Simulation summary

formula  symmetry  system  expt.  theory  remark  magnetic moment per atom [μB per atom]
VPd3  No. 194  -  -  OFR2  -  0.28
CrGaF6  No. 148  -  -  LDA+U  -  0.38
MnPd2Al4  R-3m  spins alternating (10-10) planes  -  HISS  -  0.00
MnAu2Sn  Fm-3m  +0.75% uniaxial strain along [111]  -  MS2  -  1.07
ordered MnIn0.5Al0.5  No. 123  -  -  GGA-PBEsol  doubtful: the cells may differ in a second way, such as a distortion that only some of them made, so their differences needn't come from the stated change  1.21
Pu2O2Se  P-3m1  -  -  HSE06  -  2.00
CoPt4Fe3  No. 139  -  -  rev-vdW-DF2  not the ground state; doubtful: the run may have ended in a false, metastable or unconverged electronic or spin state  0.81
MnB  No. 63  +2% biaxial strain in the (001) plane  unstrained MnB (Cmcm): saturation moment per atom = 0.77 μB (10 K, vibrating-sample magnetometry)  GGA-PBEsol  -  0.85
Mn3FeCo2Ni6  No. 25  -2% biaxial strain in the (001) plane  -  GGA-PBEsol  -  1.26
Mg2VO3  No. 71  -1% uniaxial strain along [010]  -  r²SCAN  -  0.00
Ru2Co4Ni  No. 160  -  -  GGA-PBEsol  -  0.86
HfVS4  P-3m1  -  -  MS-B86bl  -  0.17
Fe3As2O8  No. 2  -2% biaxial strain in the (001) plane  -  r²SCAN+rVV10  -  0.92
YCo5  P6/mmm  -  saturation moment per atom = 1.388 μB  GGA-PBEsol  -  1.14
NbFe4Rh  F-43m  spins up-up-down-down  -  SCAN+rVV10  -  0.00
Tm3PbB  No. 221  -  -  HSE06  -  1.21
MoCd6  No. 225  -  -  LDA  -  0.00
AgMnF3  Pm-3m  on the lattice of AgZnF3  -  r²SCAN+SOC  -  0.97
GeCu3O4  No. 7  on the lattice of SnCu3O4  -  HSE06  -  0.12
FePt5  No. 12  -2% biaxial strain in the (100) plane  -  GGA-PBEsol  -  0.73
SrReF6  R-3m  on the lattice of BaReF6  -  TM  -  0.38
EuNiSnGe2  I4mm  on the lattice of CaNiSnGe2  -  PBEsol+SOC  -  1.35
BaMnOsO6  No. 149  -1.5% biaxial strain in the (0001) plane  -  r²SCAN-L  -  0.56
TiCr2AlC2  No. 194  +2.25% shear strain between [11-20] and [0001]  -  r²SCAN  -  0.47